Calculations on an ultrathin sheet of SnSSe with r²SCAN (remark: doubtful) yield a CBM depth below vacuum of 5.77 eV.

Calculations on TiTaNi2Al4 [Pmm2] with PBE (remark: doubtful: it includes the strain energy of another functional's geometry) yield an E_f of -0.30 eV/atom.

With PET-MAD-S 1.6 (machine-learned potential), we obtain for CdCu3S4 [P3m1] a volume of 19.0 Å³/atom.

Calculations on K2Cu2SeTe [P4mm] with r²SCAN yield a volume of 25.0 Å³/atom.

Calculations on LaFeSi [P4/nmm] (under 5 GPa) with r²SCAN yield a density of electronic states g(E) within roughly 0.2 eV on either side of the Fermi level of 0.847 states/eV per atom.

With PBE+D3(BJ), we obtain for Na2Be2AsSb [P-6m2] an effective mass of electrons of 0.46 m_e.

Calculations on cubic perovskite cesium lead tribromide with r²SCAN yield a hole conductivity effective mass (directional harmonic mean) of 0.174 m_e. Experimentally, CsPbBr3 (Pnma) has a hole mass of 0.24 m_e (single crystal, angle-resolved photoelectron spectroscopy).

Calculations on ε-InSe [P-6m2] with LDA yield a lowest optical phonon frequency at Γ (imaginary shown as negative) of 23.99 cm-1.

Calculations on a sheet of CrAlBr6 with PBE yield a largest local spin magnetic moment μ_spin of 2.959 μB.

Calculations on Ag2Hg [P6/mmm] with MACE-MPA-0 (machine-learned potential) (remark: without LO-TO splitting) yield a maximum zone-center phonon frequency (no LO-TO splitting) of 133 cm-1.

Calculations on GeAl [Cmmm] with rev-vdW-DF2 (remark: doubtful: it includes the strain energy of another functional's geometry) yield an E_f of 0.19 eV/atom.

Calculations on KAgSeO6 [P312] (at 12 GPa) with PBE (remark: doubtful) yield an a-axis length of 5.015 Å, a c of 5.264 Å and an average distance from the Ag site to its 6 nearest neighbors of 1.999 Å.

Calculations on Ti2MoVSi4 [Pmm2] (+3% biaxial strain in the (010) plane) with PET-OMAD-S (machine-learned potential) yield a strain energy per atom of 13.49 meV atom⁻¹ and an avg. in-plane stress (+ = tension) of 4.533 GPa.

With PBE+D3(BJ), we obtain for Al3As2Sb [I-4m2] (uniaxial strain ε = -1.5% along [001]) a hole conductivity effective mass (directional harmonic mean) of 0.216 m_e.

With PBE, we obtain for SrAl6ZrO12 [C2] (biaxial ε∥ = -2%, (100) plane) an a-axis length of 10.61 Å, a cell length b of 8.627 Å, a c of 5.877 Å, a density ρ of 3.632 g/cm^3, an average nearest-neighbor distance of 1.807 Å and a shortest Sr–neighbor distance in the first coordination shell of 2.392 Å.

With PBEsol, we obtain for Hf2ZrSnO8 [Pmm2] an effective mass of electrons of 0.50 m_e.

With SevenNet-l3i5+D3(BJ) (machine-learned potential), we obtain for GaAlAs2 [P1] (P1 site ordering) an energy per atom referenced to the Cm atomic arrangement of -0.359 meV atom⁻¹.

With SCAN, we obtain for CdSnO2 [P4mm] a theoretical minimum direct band gap of 1.282 eV.

Calculations on GaAlBi2 [P-4m2] (on the lattice of GaAlSb2) with PBEsol yield an average nearest-neighbor distance of 2.658 Å and an average distance from the Bi site to its 4 nearest neighbors of 2.660 Å.

Calculations on LiAuTe [P63/mmc] with BLYP (remark: doubtful: it relaxed to a cell whose proportions differ from the given one's by over 8%) yield a volume of 27.0 Å³/atom.

With PBEsol, we obtain for FeCo2NiB4 [Amm2] (uniaxial strain ε = +2.4% along [001]) a volume of 7.7 Å³/atom.

Calculations on MnPtNi6 [Fm-3m] with PBEsol yield a lowest optical phonon frequency at Γ (imaginary shown as negative) of 102.8 cm-1.

With r2SCAN+SOC, we obtain for ZnHgTe2 [R3m] (biaxial ε∥ = +1%, (0001) plane) a strain energy per atom of 1.632 meV atom⁻¹ and an avg. in-plane stress (+ = tension) of 0.808 GPa.

Calculations on ZrAlCSi [R3m] with PBE yield an E_f of -0.27 eV/atom.

With GLLB-SC, we obtain for vacancy-ordered double perovskite rubidium hexabromostannate (remark: doubtful) a hole conductivity effective mass (directional harmonic mean) of 1.322 m_e.

With PBE, we obtain for hafnium dioxide (HfO2) [P42/nmc] (remark: doubtful: it includes the strain energy of another functional's geometry) an energy relative to the Pca21 phase of 22.24 meV atom⁻¹.

With SevenNet-l3i5 (machine-learned potential), we obtain for TaMoN2Br2 [P-6m2] (remark: doubtful: it includes the strain energy of another functional's geometry) an E_f of 0.14 eV/atom.

With PBEsol, we obtain for Ge2SiCN4O2 [P1] an a-axis length of 4.727 Å, a cell length b of 5.120 Å, a c of 5.120 Å, a density ρ of 4.111 g/cm^3, an average nearest-neighbor distance of 1.578 Å and a shortest C–neighbor distance in the first coordination shell of 1.427 Å.

Calculations on magnesium aluminum oxide (MgAl2O4) [R3m] (biaxial ε∥ = -1%, (0001) plane) with PBE yield an a-axis length of 5.690 Å, a c of 14.27 Å, a density ρ of 3.543 g/cm^3, an average nearest-neighbor distance of 1.872 Å, a shortest O–neighbor distance in the first coordination shell of 1.822 Å and a maximum first-shell bond length around oxygen of 2.055 Å. When unstrained MgAl2O4 (spinel, Fd-3m) is measured, the density is 3.6 g/cm³ (298 K).

With PBE, we obtain for Sn2SiGe7C10 [C2] (+0.75% shear strain between [100] and [001]) a hole conductivity effective mass (directional harmonic mean) of 0.364 m_e, a strain energy per atom of 0.380 meV atom⁻¹ and a tangential stress of 1.267 GPa.

With PBE, we obtain for TmFe4B [P6/mmm] an E_f of -0.26 eV/atom.

Calculations on ThCr2Si2-type PrCo2Si2 [I4/mmm] (biaxial ε∥ = -0.8%, (001) plane) with CHGNet 0.3.0 (machine-learned potential) yield a volume of 15.7 Å³/atom.